DFT results

Within SevenNet-0 (machine-learned potential), tetragonal Y2ZnSi (space group P4/mmm) is found to have an energy of formation of -0.56 eV/atom. monoclinic SbSc3S4Te2 (space group Cm) was studied in HSE, where its mean distance from the Sc site to its 4 nearest neighbours equals 2.582 Å. Within PET-OMat-S (machine-learned potential), Mn2Rh3P (space group P-3m1) is found to have an elastic constant C44 of 33.08 GPa, a Poisson's ratio (Hill average) of 0.430, a longitudinal speed of sound in a polycrystal of 4.653 km/s, a transverse speed of sound in a polycrystal of 1.625 km/s and an elastic Debye temperature of 230.2 K. Within GGA-PBEsol, orthorhombic Sc2CoRh3Sn2 (space group Fmmm) (-1.5% uniaxial strain along [100]) is found to have a volume of 15.8 Å³/atom. cubic VFeCoGa (space group F-43m) (+1.6% uniaxial strain along [001]) was studied in MS1, where its net moment equals 0.25 μB/atom. Au2CdSiTe4 (space group I-42m) was studied in TASK, where its mean electron mass equals 0.04 m_e. Within vdW-DF-C09, Ba2Al3GaSe8 (space group Pm) is found to have a calculated band gap of 2.97 eV. rhombohedral CoCuSn6 (space group R-3) was studied in LDA, where its calculated band gap equals 0.00 eV. In experiments on unstrained Nb2O5 (C2/c), the volume is 11.91 Å³/atom (diffraction). N-diniobium pentoxide (space group C2/m) (+2% biaxial strain in the (001) plane) was studied in r²SCAN, where its volume equals 14.6 Å³/atom. monoclinic Nb3VSe10 (space group Pm) (+1% biaxial strain in the (001) plane) was studied in rev-vdW-DF2, where its density of states within about 0.4 eV of the Fermi level equals 0.285 states/eV per atom, its energy relative to the unstrained cell equals 1.420 meV/atom and its mean in-plane stress, positive in tension equals 0.877 GPa. Within GGA-PBEsol, hexagonal SrPd3Au2 (space group P6/mmm) (remark: without LO-TO splitting) is found to have a top optical phonon of 233 cm-1. tetragonal Ti7Bi (space group I4/mmm) (+1.5% biaxial strain in the (110) plane) was studied in GGA-PBEsol, where its energy relative to the unstrained cell equals 5.593 meV/atom and its mean in-plane stress, positive in tension equals 3.463 GPa. In the lab, Si (Fd-3m) shows a volume of 20.02 Å³/atom (diffraction). hexagonal diamond elemental silicon was studied in AM05, where its volume equals 20.1 Å³/atom. monoclinic americium(II) bromide (space group P21/c) was studied in GGA-PBEsol (remark: doubtful), where its lattice constant a equals 6.873 Å. cubic carbon dioxide (space group Pa-3) was studied in SCAN0, where its calculated smallest direct gap equals 9.787 eV. cubic ordered Sr0.25Ca0.75Po (space group Pm-3m) (+0.5% biaxial strain in the (110) plane) was studied in r²SCAN, where its hole mass (harmonic mean over directions) equals 0.272 m_e, its median energy of the optical transitions equals 4.786 eV, its energy relative to the unstrained cell equals 0.310 meV/atom and its mean in-plane stress, positive in tension equals 0.339 GPa.